{"formula": "rhombohedral Al4HgAs4S", "sg": "No. 160", "xc": "HSE06", "κph at 300 K along the most thermally conductive direction, from the BTE at the HSE06 level [W/m-K]": 12.75}
{"formula": "monoclinic ZrNa2Se3", "sg": "No. 12", "xc": "HSE06", "κph at 300 K along the most thermally conductive direction, from the BTE at the HSE06 level [W/m-K]": 1.58}
{"formula": "tetragonal In5AgSe8", "sg": "No. 111", "case": "temperature: 300", "xc": "HSE06", "κph at 300 K along the most thermally conductive direction, from the BTE at the HSE06 level [W/m-K]": 3.09, "mean phonon thermal conductivity κph at 300 K for isotopically pure material (Boltzmann transport, HSE06) [W/m-K]": 2.55, "4-phonon scattering normalised by total scattering for heat-transporting modes at 300 K (phonon Boltzmann equation, HSE06 hybrid DFT) [%]": 19.0, "phonon MFP at 50% of cumulative κL at 300 K from the HSE06 Boltzmann transport equation [nm]": 68.6, "300 K lattice thermal conductivity (LTC) along a from the Peierls–Boltzmann equation using HSE06 [W/m-K]": 3.09, "κL along b at 300 K (BTE, HSE06) [W/m-K]": 3.09}
{"formula": "CuGeAsS", "sg": "R3m", "xc": "HSE06", "κph at 300 K along the most thermally conductive direction, from the BTE at the HSE06 level [W/m-K]": 12.99}
{"formula": "Mg2GaPN4", "sg": "Pmn21", "xc": "HSE06", "κph at 300 K along the most thermally conductive direction, from the BTE at the HSE06 level [W/m-K]": 50.54}
{"formula": "CdAs2", "sg": "I4122", "case": "temperature: 300", "xc": "HSE06", "κph at 300 K along the most thermally conductive direction, from the BTE at the HSE06 level [W/m-K]": 4.96, "mean phonon thermal conductivity κph at 300 K for isotopically pure material (Boltzmann transport, HSE06) [W/m-K]": 3.49, "4-phonon scattering normalised by total scattering for heat-transporting modes at 300 K (phonon Boltzmann equation, HSE06 hybrid DFT) [%]": 10.0, "phonon MFP at 50% of cumulative κL at 300 K from the HSE06 Boltzmann transport equation [nm]": 60.1, "300 K lattice thermal conductivity (LTC) along a from the Peierls–Boltzmann equation using HSE06 [W/m-K]": 2.71, "κL along b at 300 K (BTE, HSE06) [W/m-K]": 2.71}
{"formula": "rhombohedral InCdSbTe", "sg": "No. 160", "case": "temperature: 300", "xc": "HSE06", "κph at 300 K along the most thermally conductive direction, from the BTE at the HSE06 level [W/m-K]": 6.72, "mean phonon thermal conductivity κph at 300 K for isotopically pure material (Boltzmann transport, HSE06) [W/m-K]": 6.61, "4-phonon scattering normalised by total scattering for heat-transporting modes at 300 K (phonon Boltzmann equation, HSE06 hybrid DFT) [%]": 18.6, "phonon MFP at 50% of cumulative κL at 300 K from the HSE06 Boltzmann transport equation [nm]": 138.6, "300 K lattice thermal conductivity (LTC) along a from the Peierls–Boltzmann equation using HSE06 [W/m-K]": 6.72, "κL along b at 300 K (BTE, HSE06) [W/m-K]": 6.72}
{"formula": "trigonal NiAsO3", "sg": "No. 162", "case": "temperature: 300", "xc": "HSE06", "remark": "without scattering by spins", "κph at 300 K along the most thermally conductive direction, from the BTE at the HSE06 level [W/m-K]": 19.07, "mean phonon thermal conductivity κph at 300 K for isotopically pure material (Boltzmann transport, HSE06) [W/m-K]": 17.95, "300 K lattice thermal conductivity (LTC) along a from the Peierls–Boltzmann equation using HSE06 [W/m-K]": 19.07, "κL along b at 300 K (BTE, HSE06) [W/m-K]": 19.07, "lattice thermal conductivity along the c axis at 300 K (BTE, HSE06) [W/m-K]": 15.27}
{"formula": "Ba2YInTe5", "sg": "Cmc21", "xc": "HSE06", "κph at 300 K along the most thermally conductive direction, from the BTE at the HSE06 level [W/m-K]": 1.70}
{"formula": "Ag3Hg2In3Te8", "sg": "P-4", "xc": "HSE06", "κph at 300 K along the most thermally conductive direction, from the BTE at the HSE06 level [W/m-K]": 1.30}
{"formula": "beta-NaFeO2-type lithium thiogallate", "case": "temperature: 300", "lab value": "thermal conductivity = 9.11 W/(m K) (along b, at 296.7 K, by the laser flash method, on a single crystal)", "xc": "HSE06", "κph at 300 K along the most thermally conductive direction, from the BTE at the HSE06 level [W/m-K]": 13.53, "mean phonon thermal conductivity κph at 300 K for isotopically pure material (Boltzmann transport, HSE06) [W/m-K]": 12.33, "4-phonon scattering normalised by total scattering for heat-transporting modes at 300 K (phonon Boltzmann equation, HSE06 hybrid DFT) [%]": 11.1, "phonon MFP at 50% of cumulative κL at 300 K from the HSE06 Boltzmann transport equation [nm]": 103.1, "300 K lattice thermal conductivity (LTC) along a from the Peierls–Boltzmann equation using HSE06 [W/m-K]": 11.82, "κL along b at 300 K (BTE, HSE06) [W/m-K]": 10.76}
{"formula": "ZnGe(SO4)3", "sg": "R3c", "xc": "HSE06", "κph at 300 K along the most thermally conductive direction, from the BTE at the HSE06 level [W/m-K]": 1.76}
{"formula": "chalcopyrite silver gallium sulfide", "sg": "No. 122", "case": "temperature: 300", "lab value": "thermal conductivity = 1.5 W/(m K) (in the basal plane, 300 K)", "xc": "HSE06", "κph at 300 K along the most thermally conductive direction, from the BTE at the HSE06 level [W/m-K]": 1.55, "mean phonon thermal conductivity κph at 300 K for isotopically pure material (Boltzmann transport, HSE06) [W/m-K]": 1.51, "4-phonon scattering normalised by total scattering for heat-transporting modes at 300 K (phonon Boltzmann equation, HSE06 hybrid DFT) [%]": 25.6, "phonon MFP at 50% of cumulative κL at 300 K from the HSE06 Boltzmann transport equation [nm]": 48.1, "300 K lattice thermal conductivity (LTC) along a from the Peierls–Boltzmann equation using HSE06 [W/m-K]": 1.55, "κL along b at 300 K (BTE, HSE06) [W/m-K]": 1.55}
{"formula": "orthorhombic magnesium silicon nitride", "case": "temperature: 300", "lab value": "thermal conductivity = 23 W/(m K) (ceramic, 300 K)", "xc": "HSE06", "κph at 300 K along the most thermally conductive direction, from the BTE at the HSE06 level [W/m-K]": 61.40, "mean phonon thermal conductivity κph at 300 K for isotopically pure material (Boltzmann transport, HSE06) [W/m-K]": 60.74, "4-phonon scattering normalised by total scattering for heat-transporting modes at 300 K (phonon Boltzmann equation, HSE06 hybrid DFT) [%]": 2.1, "phonon MFP at 50% of cumulative κL at 300 K from the HSE06 Boltzmann transport equation [nm]": 213.5, "300 K lattice thermal conductivity (LTC) along a from the Peierls–Boltzmann equation using HSE06 [W/m-K]": 53.72, "κL along b at 300 K (BTE, HSE06) [W/m-K]": 61.40}
{"formula": "Cu2Ga2Te3Se", "sg": "C2", "case": "temperature: 300", "xc": "HSE06", "κph at 300 K along the most thermally conductive direction, from the BTE at the HSE06 level [W/m-K]": 8.05, "mean phonon thermal conductivity κph at 300 K for isotopically pure material (Boltzmann transport, HSE06) [W/m-K]": 7.60, "4-phonon scattering normalised by total scattering for heat-transporting modes at 300 K (phonon Boltzmann equation, HSE06 hybrid DFT) [%]": 13.5, "phonon MFP at 50% of cumulative κL at 300 K from the HSE06 Boltzmann transport equation [nm]": 126.7, "300 K lattice thermal conductivity (LTC) along a from the Peierls–Boltzmann equation using HSE06 [W/m-K]": 7.96, "κL along b at 300 K (BTE, HSE06) [W/m-K]": 7.11}
{"formula": "cubic boron arsenide", "xc": "HSE06", "κph at 300 K along the most thermally conductive direction, from the BTE at the HSE06 level [W/m-K]": 1572.22}
{"formula": "tetragonal HgCuAgGeSe4", "sg": "No. 82", "case": "temperature: 300", "xc": "HSE06", "κph at 300 K along the most thermally conductive direction, from the BTE at the HSE06 level [W/m-K]": 1.11, "mean phonon thermal conductivity κph at 300 K for isotopically pure material (Boltzmann transport, HSE06) [W/m-K]": 1.08, "4-phonon scattering normalised by total scattering for heat-transporting modes at 300 K (phonon Boltzmann equation, HSE06 hybrid DFT) [%]": 25.0, "phonon MFP at 50% of cumulative κL at 300 K from the HSE06 Boltzmann transport equation [nm]": 59.7, "300 K lattice thermal conductivity (LTC) along a from the Peierls–Boltzmann equation using HSE06 [W/m-K]": 1.11, "κL along b at 300 K (BTE, HSE06) [W/m-K]": 1.11}
{"formula": "Na4SnO3", "sg": "Cc", "xc": "HSE06", "κph at 300 K along the most thermally conductive direction, from the BTE at the HSE06 level [W/m-K]": 1.77}
{"formula": "brownmillerite dicalcium aluminate", "case": "temperature: 300", "xc": "HSE06", "κph at 300 K along the most thermally conductive direction, from the BTE at the HSE06 level [W/m-K]": 5.62, "mean phonon thermal conductivity κph at 300 K for isotopically pure material (Boltzmann transport, HSE06) [W/m-K]": 4.93, "4-phonon scattering normalised by total scattering for heat-transporting modes at 300 K (phonon Boltzmann equation, HSE06 hybrid DFT) [%]": 14.6, "phonon MFP at 50% of cumulative κL at 300 K from the HSE06 Boltzmann transport equation [nm]": 27.4, "300 K lattice thermal conductivity (LTC) along a from the Peierls–Boltzmann equation using HSE06 [W/m-K]": 4.26, "κL along b at 300 K (BTE, HSE06) [W/m-K]": 4.89}
{"formula": "rhombohedral Bi2TeS2", "sg": "No. 160", "case": "temperature: 300", "xc": "HSE06+D3", "κph at 300 K along the most thermally conductive direction, from the BTE at the HSE06 level [W/m-K]": 2.41, "mean phonon thermal conductivity κph at 300 K for isotopically pure material (Boltzmann transport, HSE06) [W/m-K]": 1.99, "4-phonon scattering normalised by total scattering for heat-transporting modes at 300 K (phonon Boltzmann equation, HSE06 hybrid DFT) [%]": 7.1, "phonon MFP at 50% of cumulative κL at 300 K from the HSE06 Boltzmann transport equation [nm]": 31.4, "300 K lattice thermal conductivity (LTC) along a from the Peierls–Boltzmann equation using HSE06 [W/m-K]": 2.41, "κL along b at 300 K (BTE, HSE06) [W/m-K]": 2.41}
{"formula": "2H epsilon-gallium selenide", "case": "temperature: 300", "lab value": "thermal conductivity = 16.2 W/(m K) (single crystal, in the basal plane, 300 K, read from curves of Guseinov & Rasulov 1966)", "xc": "HSE06+D3", "κph at 300 K along the most thermally conductive direction, from the BTE at the HSE06 level [W/m-K]": 24.02, "mean phonon thermal conductivity κph at 300 K for isotopically pure material (Boltzmann transport, HSE06) [W/m-K]": 17.78, "4-phonon scattering normalised by total scattering for heat-transporting modes at 300 K (phonon Boltzmann equation, HSE06 hybrid DFT) [%]": 9.4, "phonon MFP at 50% of cumulative κL at 300 K from the HSE06 Boltzmann transport equation [nm]": 126.6, "300 K lattice thermal conductivity (LTC) along a from the Peierls–Boltzmann equation using HSE06 [W/m-K]": 24.02, "κL along b at 300 K (BTE, HSE06) [W/m-K]": 24.02}
{"formula": "tetragonal ordered Mg0.25Zn0.75Se", "sg": "No. 121", "case": "temperature: 300, grain: 1", "xc": "HSE06", "κph at 300 K along the most thermally conductive direction, from the BTE at the HSE06 level [W/m-K]": 12.92, "mean phonon thermal conductivity κph at 300 K for isotopically pure material (Boltzmann transport, HSE06) [W/m-K]": 13.47, "4-phonon scattering normalised by total scattering for heat-transporting modes at 300 K (phonon Boltzmann equation, HSE06 hybrid DFT) [%]": 15.0, "phonon MFP at 50% of cumulative κL at 300 K from the HSE06 Boltzmann transport equation [nm]": 148.0, "300 K lattice thermal conductivity (LTC) along a from the Peierls–Boltzmann equation using HSE06 [W/m-K]": 12.89, "κL along b at 300 K (BTE, HSE06) [W/m-K]": 12.89}
{"formula": "orthorhombic scandium(III) selenide", "sg": "No. 70", "xc": "HSE06", "κph at 300 K along the most thermally conductive direction, from the BTE at the HSE06 level [W/m-K]": 4.19}
{"formula": "orthorhombic ZrY2O5", "sg": "No. 63", "case": "temperature: 300", "xc": "HSE06", "κph at 300 K along the most thermally conductive direction, from the BTE at the HSE06 level [W/m-K]": 14.18, "mean phonon thermal conductivity κph at 300 K for isotopically pure material (Boltzmann transport, HSE06) [W/m-K]": 11.86, "4-phonon scattering normalised by total scattering for heat-transporting modes at 300 K (phonon Boltzmann equation, HSE06 hybrid DFT) [%]": 5.2, "phonon MFP at 50% of cumulative κL at 300 K from the HSE06 Boltzmann transport equation [nm]": 61.4, "300 K lattice thermal conductivity (LTC) along a from the Peierls–Boltzmann equation using HSE06 [W/m-K]": 12.09, "κL along b at 300 K (BTE, HSE06) [W/m-K]": 9.20}
{"formula": "orthorhombic Zr2MgO5", "sg": "No. 63", "case": "temperature: 300", "xc": "HSE06", "κph at 300 K along the most thermally conductive direction, from the BTE at the HSE06 level [W/m-K]": 10.16, "mean phonon thermal conductivity κph at 300 K for isotopically pure material (Boltzmann transport, HSE06) [W/m-K]": 9.47, "4-phonon scattering normalised by total scattering for heat-transporting modes at 300 K (phonon Boltzmann equation, HSE06 hybrid DFT) [%]": 7.9, "phonon MFP at 50% of cumulative κL at 300 K from the HSE06 Boltzmann transport equation [nm]": 73.5, "300 K lattice thermal conductivity (LTC) along a from the Peierls–Boltzmann equation using HSE06 [W/m-K]": 10.16, "κL along b at 300 K (BTE, HSE06) [W/m-K]": 8.00}
{"formula": "orthorhombic GaCaP", "sg": "No. 63", "case": "temperature: 300, grain: 20", "xc": "HSE06", "remark": "without scattering by electrons; metallic, and in good metals electrons carry most of the heat; the lattice part leaves out scattering by electrons, so may be too high", "κph at 300 K along the most thermally conductive direction, from the BTE at the HSE06 level [W/m-K]": 8.72, "mean phonon thermal conductivity κph at 300 K for isotopically pure material (Boltzmann transport, HSE06) [W/m-K]": 7.51, "300 K lattice thermal conductivity (LTC) along a from the Peierls–Boltzmann equation using HSE06 [W/m-K]": 8.28, "κL along b at 300 K (BTE, HSE06) [W/m-K]": 5.17, "lattice thermal conductivity along the c axis at 300 K (BTE, HSE06) [W/m-K]": 8.72}
{"formula": "orthorhombic CdMg2Se3", "sg": "No. 36", "case": "temperature: 300", "xc": "HSE06", "κph at 300 K along the most thermally conductive direction, from the BTE at the HSE06 level [W/m-K]": 7.18, "mean phonon thermal conductivity κph at 300 K for isotopically pure material (Boltzmann transport, HSE06) [W/m-K]": 6.50, "4-phonon scattering normalised by total scattering for heat-transporting modes at 300 K (phonon Boltzmann equation, HSE06 hybrid DFT) [%]": 14.0, "phonon MFP at 50% of cumulative κL at 300 K from the HSE06 Boltzmann transport equation [nm]": 140.0, "300 K lattice thermal conductivity (LTC) along a from the Peierls–Boltzmann equation using HSE06 [W/m-K]": 5.73, "κL along b at 300 K (BTE, HSE06) [W/m-K]": 5.96}
{"formula": "CuMnCl3", "sg": "R-3", "case": "temperature: 300", "xc": "HSE06+D3", "remark": "without scattering by spins", "κph at 300 K along the most thermally conductive direction, from the BTE at the HSE06 level [W/m-K]": 2.27, "mean phonon thermal conductivity κph at 300 K for isotopically pure material (Boltzmann transport, HSE06) [W/m-K]": 1.83, "300 K lattice thermal conductivity (LTC) along a from the Peierls–Boltzmann equation using HSE06 [W/m-K]": 2.27, "κL along b at 300 K (BTE, HSE06) [W/m-K]": 2.27, "lattice thermal conductivity along the c axis at 300 K (BTE, HSE06) [W/m-K]": 0.93}
{"formula": "Bi2SiO5", "sg": "Cmc21", "xc": "HSE06", "κph at 300 K along the most thermally conductive direction, from the BTE at the HSE06 level [W/m-K]": 3.08}
{"formula": "chalcopyrite copper gallium telluride", "sg": "No. 122", "xc": "HSE06", "κph at 300 K along the most thermally conductive direction, from the BTE at the HSE06 level [W/m-K]": 10.29}
{"formula": "Mg6SeS5", "sg": "C2/m", "case": "temperature: 300", "xc": "HSE06", "κph at 300 K along the most thermally conductive direction, from the BTE at the HSE06 level [W/m-K]": 6.34, "mean phonon thermal conductivity κph at 300 K for isotopically pure material (Boltzmann transport, HSE06) [W/m-K]": 5.91, "4-phonon scattering normalised by total scattering for heat-transporting modes at 300 K (phonon Boltzmann equation, HSE06 hybrid DFT) [%]": 10.4, "phonon MFP at 50% of cumulative κL at 300 K from the HSE06 Boltzmann transport equation [nm]": 38.2, "300 K lattice thermal conductivity (LTC) along a from the Peierls–Boltzmann equation using HSE06 [W/m-K]": 6.02, "κL along b at 300 K (BTE, HSE06) [W/m-K]": 5.66}
{"formula": "MgBe2Se3", "sg": "Cmc21", "case": "temperature: 300", "xc": "HSE06", "κph at 300 K along the most thermally conductive direction, from the BTE at the HSE06 level [W/m-K]": 21.00, "mean phonon thermal conductivity κph at 300 K for isotopically pure material (Boltzmann transport, HSE06) [W/m-K]": 22.66, "4-phonon scattering normalised by total scattering for heat-transporting modes at 300 K (phonon Boltzmann equation, HSE06 hybrid DFT) [%]": 6.0, "phonon MFP at 50% of cumulative κL at 300 K from the HSE06 Boltzmann transport equation [nm]": 176.4, "300 K lattice thermal conductivity (LTC) along a from the Peierls–Boltzmann equation using HSE06 [W/m-K]": 18.73, "κL along b at 300 K (BTE, HSE06) [W/m-K]": 21.00}